{"compound": "SrNi4O8", "space_group": "R-3m", "system": "start: HSE06", "method": "DFT (HSE06)", "energy gap Eg of the HSE06 starting point for one-shot GW [eV]": 1.66}
{"compound": "Cu2CeK2S4", "space_group": "C2/m, #12", "method": "DFT-r2SCAN", "bulk modulus B [GPa]": 42}
{"compound": "AgMg2F5", "space_group": "Cmcm", "method": "DFT-r2SCAN", "calculated density [g/cm3]": 4.22, "formation energy with respect to competing phases [meV per atom]": 51, "cohesive energy [eV atom⁻¹]": 4.46}
{"compound": "AlFe3Y2", "space_group": "R-3m, #166", "method": "DFT-r2SCAN", "maximum local moment m_max [Bohr magnetons]": 2.59, "magnetic polarization J [T]": 0.00, "Fermi-level spin polarization magnitude [%]": 0.00, "magnetic energy difference ΔE = E_other − EFM (lowest-energy other order) [meV per magnetic atom]": -83}
{"compound": "CoLaGe2", "space_group": "Cmcm, #63", "method": "DFT-r2SCAN", "calculated density [g/cm3]": 7.34, "formation energy with respect to competing phases [meV per atom]": -22, "cohesive energy [eV atom⁻¹]": 4.76, "electronic density of states at the Fermi level N(EF) [per eV per atom]": 0.34}
{"compound": "MoTmO4Cl", "space_group": "C2/m, #12", "method": "DFT-HSE06", "remark": "4f levels left out", "calculated direct gap Eg^dir [eV]": 4.11}
{"compound": "Sc3Al5O12", "space_group": "Ia-3d", "method": "DFT-HSE06", "formation energy [eV atom⁻¹]": -3.3}
{"compound": "GaZn3Y", "space_group": "I4mm, #107", "method": "r2SCAN, harmonic", "maximum phonon frequency (r2SCAN) [1/cm]": 260, "lowest wavenumber of the cell-doubling phonons calculated with r2SCAN (negative if imaginary) [1/cm]": 59, "ω_upper/ω_lower of the lowest phonon gap (r2SCAN, 1 if none)": 1.16, "volumetric heat capacity at 298 K in the harmonic approximation (r2SCAN) [MJ/(m³·K)]": 2.228}
{"compound": "MgCa3Se4", "space_group": "Pm-3m, #221", "system": "(210)-oriented surface", "method": "r2SCAN+rVV10", "γ_surf [J/m^2]": 0.8}
{"compound": "Fe2Ca2N3", "space_group": "C2/m, #12", "method": "DFT-HSE06", "calculated energy gap [eV]": 1.4}
{"compound": "Ca3WO6", "space_group": "P21/c", "method": "r2SCANh", "total (electronic + ionic) dielectric constant": 23, "measured": "static permittivity 15.3 (polycrystal, microwave dielectric measurement)"}
{"compound": "ordered CdGeSb1.5P0.5", "space_group": "C2, #5", "method": "Boltzmann equation in r2SCAN+rVV10", "relative coherence contribution to the lattice thermal conductivity at 300 K (BTE, r2SCAN) [%]": 1.30, "max-to-min anisotropy ratio of the phonon thermal conductivity at 300 K from r²SCAN BTE calculations": 1.14, "lowest principal lattice thermal conductivity at 300 K from the phonon Boltzmann equation with r2SCAN force constants [W/(m·K)]": 3.88, "average frequency-normalised phonon linewidth at 300 K (Boltzmann transport, r2SCAN) [%]": 1.34, "direction-averaged lattice thermal conductivity κL at 300 K from dispersion-corrected r2SCAN [W/(m·K)]": 4.16}
{"compound": "HfO2", "space_group": "Pbcn, #60", "method": "r2SCAN+rVV10", "cell volume per atom [Å³ per atom]": 12, "measured": "HfO2 (P21/c): volume 11.53 Å³/atom (diffraction)"}
{"compound": "ZnCd2Se2S", "space_group": "Cmc21, #36", "method": "AMSET without the carriers' screening of phonons (r2SCAN's bands fitted to HSE06's, with spin-orbit coupling)", "n-type carrier mobility at 600 K computed with AMSET [cm²/(V s)]": 116, "AMSET power factor at 600 K and optimal electron doping [μW/(cm K²)]": 3.8, "Seebeck coefficient calculated with AMSET at 600 K and an electron concentration of 10¹⁹ cm⁻³ [μV/K]": -160, "maximum figure of merit zT under electron doping at 600 K using an assumed lattice thermal conductivity": 0.19, "AMSET-calculated n-type mobility at 600 K along the axis with the second-highest mobility [cm²/(V s)]": 116, "polar optical phonon scattering rate of electrons in the pure crystal at 600 K [per ps]": 92.5}
{"compound": "Al6Fe", "space_group": "Cmcm, #63", "system": "(100)-oriented surface, no spin", "method": "DFT-r2SCAN", "workfunction [eV]": 4.0}
{"compound": "CdI2-type SiS2", "method": "PBEsol, with the gap widened to HSE06's", "electronic dielectric constant with a scissor shift to the HSE06 band gap": 6.5, "static relative permittivity εr with the bandgap opened to match HSE06": 10.4}